{"formula": "SrPb2SnTe4", "sg": "No. 123", "case": "shear strain of +2.25% between the [110] and [001] directions", "xc": "GGA-PBEsol", "computed smallest direct gap [eV]": 0.768}
{"formula": "LaGaSn", "sg": "No. 191", "xc": "v2-sregTM", "R(589 nm) [%]": 58.34, "index of refraction at 589 nm": 2.970, "optical extinction coefficient at a wavelength of 589 nm": 3.571, "index of refraction at 193 nm": 0.859, "optical extinction coefficient at a wavelength of 193 nm": 2.310}
{"formula": "CoRuNi4Zn2C2", "sg": "I4/mmm", "xc": "HSE06", "bulk modulus [GPa]": 226}
{"formula": "La8Sb3As2S3", "sg": "No. 12", "case": "uniaxial strain ε = -0.5% along [001]", "xc": "PET-OMat-S (machine-learned potential)", "V/N [Å³ per atom]": 30.2}
{"formula": "MgLa2O4", "sg": "No. 64", "xc": "HSE06", "ΔEf [eV atom⁻¹]": -3.33}
{"formula": "U3ReO12", "sg": "Im-3m", "case": "+2.25% biaxial strain in the (110) plane", "xc": "HSE06", "largest atomic spin magnetic moment [Bohr magnetons]": 0.344}
{"formula": "OCl2", "sg": "No. 141", "case": "at p = 2 GPa", "xc": "rev-vdW-DF2", "computed smallest direct gap [eV]": 0.894}
{"formula": "MgV2O4", "sg": "No. 63", "xc": "PBEsol+DMFT", "largest lasting magnetic moment of any d shell in the paramagnetic regime [Bohr magnetons]": 1.754, "largest instantaneous d-shell moment m_inst [Bohr magnetons]": 2.087, "quasiparticle mass enhancement": 6.007}
{"formula": "Pt2Cu3", "sg": "No. 139", "xc": "EAM (force field)", "remark": "doubtful: it relaxed to a cell whose proportions differ from the given one's by over 8%", "modulus of rigidity (Hill average) [GPa]": 49.08, "Hill-averaged Young's modulus [GPa]": 134.2, "single-crystal elastic constant C11 [GPa]": 246.9, "single-crystal elastic constant C12 [GPa]": 112.8, "single-crystal elastic constant C13 [GPa]": 150.7, "single-crystal elastic constant C33 [GPa]": 190.3}
{"formula": "Ba7Sb3N2", "sg": "I4/mmm", "xc": "PET-MAD-S 1.6 (machine-learned potential)", "V/N [Å³ per atom]": 35.2}
{"formula": "C4H3F2N", "sg": "No. 61", "case": "at p = 2 GPa", "xc": "PET-OMat-S+D3(BJ) (machine-learned potential)", "V/N [Å³ per atom]": 9.5, "expt.": "C4H3F2N (Pbca) at ambient pressure: volume = 10.40 Å³/atom (120 K, diffraction)"}
{"formula": "Sc2GeSe", "sg": "No. 59", "xc": "SOGGA", "density of states N(E) averaged over approximately EF ± 0.4 eV [states/eV per atom]": 0.270}
{"formula": "Ti3NbRu2", "sg": "No. 123", "case": "at the lattice parameters of Ti3NbCo2", "xc": "HSE06", "density of states N(E) averaged over approximately EF ± 0.2 eV [states/eV per atom]": 0.489, "modulus of rigidity (Hill average) [GPa]": 113.4, "Hill-averaged Young's modulus [GPa]": 295.9, "single-crystal elastic constant C11 [GPa]": 488.2, "single-crystal elastic constant C12 [GPa]": 162.3, "single-crystal elastic constant C13 [GPa]": 161.6}
{"formula": "PdNi2AsTe", "sg": "No. 11", "xc": "GGA-PBEsol", "density of states N(E) averaged over approximately EF ± 0.2 eV [states/eV per atom]": 0.632}
{"formula": "C10H8N2", "sg": "No. 14", "case": "uniaxial strain ε = +3% along [001]", "xc": "non-SCC DFTB+LJ (tight binding)", "computed energy band gap [eV]": 3.99}
{"formula": "C12H18P2O5", "sg": "P1", "case": "at 1.5 GPa", "xc": "rev-vdW-DF2", "computed smallest direct gap [eV]": 1.855}
{"formula": "ReSTe", "sg": "No. 216", "case": "uniaxial strain ε = -3% along [110]", "xc": "GGA-PBEsol", "V/N [Å³ per atom]": 20.7, "expt.": "unstrained ReSTe (F-43m): volume = 21.11 Å³/atom (296 K, diffraction)"}
{"formula": "In5N3As2", "sg": "I4/mmm", "case": "at 12 GPa", "xc": "GGA-PBEsol", "V/N [Å³ per atom]": 15.5}
{"formula": "BaIrGe", "sg": "No. 129", "xc": "SOGGA", "remark": "doubtful: it relaxed to a cell whose proportions differ from the given one's by over 8%", "computed energy band gap [eV]": 0.00}
{"formula": "Y7Ni2TeSe", "sg": "No. 44", "case": "uniaxial strain ε = +1% along [001]", "xc": "HSE06", "computed energy band gap [eV]": 0.00}
{"formula": "Ti3FeAl4", "sg": "No. 123", "xc": "GGA-PBEsol", "computed energy band gap [eV]": 0.00}
{"formula": "PdCu2Cd2", "sg": "No. 166", "xc": "GGA-PBEsol", "computed energy band gap [eV]": 0.00}
{"formula": "Na2Li2MgZnTe4", "sg": "No. 8", "case": "uniaxial strain ε = +3.6% along [010]", "xc": "PBE0", "computed energy band gap [eV]": 2.50}
{"formula": "USbBi", "sg": "P4/nmm", "case": "+3.6% biaxial strain in the (100) plane", "xc": "GGA-PBEsol", "magnetic moment [Bohr magnetons per atom]": 0.65}